First-principles data

2H-CuAlO2 [P63/mmc], +2% biaxial strain in the (0001) plane by HSE06 hybrid DFT => computed direct gap E$_{g}$,dir 4.018 eV
ordered Zr$_{0.5}$Ti$_{0.5}$O$_{2}$ [Cmmm], +1.5% uniaxial strain along [001], other dimensions held by rev-vdW-DF2 => computed direct gap E$_{g}$,dir 2.081 eV [experimental value: unstrained Zr0.5Ti0.5O2 (alloy, Pbcn): band gap 3.65 eV (diffuse reflectance at room temperature)]
indium(II) sulfide (InS), nanosheet by GLLB-SC => computed direct gap E$_{g}$,dir 3.096 eV
ordered In$_{0.25}$Ga$_{0.75}$P$_{0.5}$Sb$_{0.5}$ [R3m] by LAK (remark: doubtful: the gap is so narrow that the bands may be crossed or inverted) => computed direct gap E$_{g}$,dir 0.110 eV
HfSi$_{3}$O$_{8}$ [P2] by HSEsol => computed direct gap E$_{g}$,dir 6.579 eV
ordered Hf$_{0.5}$Ti$_{0.5}$O$_{2}$ [I4$_{1}$md] by TPSS => computed direct gap E$_{g}$,dir 2.550 eV
AlGaO$_{3}$ [R3c], +1% biaxial strain in the (11-20) plane by HSE06@PBE => computed direct gap E$_{g}$,dir 5.585 eV [experimental value: AlGaO3 (alloy, R-3c): band gap 6.45 eV (film, XPS energy-loss onset)]
Bi$_{2}$InSbTe$_{6}$, nanosheet by PBEsol+D3 => computed direct gap E$_{g}$,dir 0.887 eV
BaPbZr$_{2}$O$_{6}$ [Pmm2] by r²SCAN0 => computed direct gap E$_{g}$,dir 5.931 eV
wolframite-type scandium orthotantalate, -1.5% uniaxial strain along [100] by TPSS => computed direct gap E$_{g}$,dir 4.142 eV
Sr$_{2}$HfSnO$_{6}$ [P4/mmm], at 2 GPa by r2SCAN meta-GGA => computed direct gap E$_{g}$,dir 4.068 eV
CdBeSeTe [P3m1] by DFT (PBE) => computed direct gap E$_{g}$,dir 0.510 eV
Ga$_{3}$P$_{2}$As [P3m1] by GW (G₀W₀@PBE) => computed direct gap E$_{g}$,dir 1.806 eV
GaAlInB$_{5}$N$_{8}$ [Pm], -2.25% biaxial strain in the (001) plane, other dimensions held by DFT (PBEsol) => computed direct gap E$_{g}$,dir 2.585 eV
cubic barium titanium oxide, +3% uniaxial strain along [001] by GW (G₀W₀@PBEsol) => computed direct gap E$_{g}$,dir 3.222 eV [experimental value: unstrained BaTiO3 (Pm-3m): band gap 3.41 eV (thermal gap from high-temperature equilibrium conductivity (above 600 C), conductivity minimum vs PO2)]
GaAl2N3 [P3m1], P3m1 order with 17% unlike pairs by HSE06@PBE => computed direct gap E$_{g}$,dir 4.294 eV [experimental value: GaAl2N3 (alloy, P63mc): band gap 4.87 eV (film, optical transmittance and reflectance)]
HfSn$_{4}$S$_{10}$ [P$\bar{3}$m1] by HSE06 hybrid DFT => computed direct gap E$_{g}$,dir 2.342 eV
chalcopyrite beryllium silicon nitride, -1.2% uniaxial strain along [001] by DFT (PBE) => computed direct gap E$_{g}$,dir 3.423 eV
zirconium chloride (ZrCl$_{4}$) [P2/c], -3% uniaxial strain along [100] by HSE06@PBE => computed direct gap E$_{g}$,dir 5.260 eV
zinc-blende aluminum monophosphide, at 3 GPa by PW91 => computed direct gap E$_{g}$,dir 3.530 eV [experimental value: AlP (zincblende, F-43m) at ambient pressure: smallest direct gap 3.62 eV (300 K, excitonic gap, photoluminescence)]
SrMnSbF [P4/nmm], -0.75% biaxial strain in the (001) plane by r2SCAN meta-GGA => computed direct gap E$_{g}$,dir 1.104 eV
YSc2InN4 [P4mm] by GW (G₀W₀@PBE) => computed direct gap E$_{g}$,dir 1.196 eV
GaY3N4 [Pm] by GW (G₀W₀@PBE) => computed direct gap E$_{g}$,dir 1.784 eV
Cd$_{3}$Ga$_{2}$SnO$_{8}$ [Cm] by PBE0@PBE => computed direct gap E$_{g}$,dir 2.549 eV